formula; space group; case; theory; calculated band gap [eV]; measured
BeAlB; -; (110) film, about 9 Å thick, with Zn for the outermost Al; PBEsol+D3; 0.00; -
ordered Ge1.5Sn0.5SiN4; R-3m, No. 166; -; HSE03; 2.23; -
FeSi-type RhSi; -; -; DFT-r2SCAN; 0.00; -
Pb3ZrHfTiO9; Pm, No. 6; -; optB86b-vdW; 2.60; -
CoAl; -; film, in (110) orientation,, approximately 8 Å thick, with Ge on the outermost Al sites; DFT-PBEsol; 0.00; -
Cd2Zn2Te3Se; R3m; -; DFT-r2SCAN; 0.76; -
SrPb2F6; P-3m1, No. 164; -; HSE06@PBE; 5.97; -
ε-GaSe; -; nanosheet, layer number N = 1; HSE06@PBE; 2.85; GaSe (two tetralayers, P-6m2): band gap = 3.0 eV (few layers, film, 2 layers, 77 K, STS)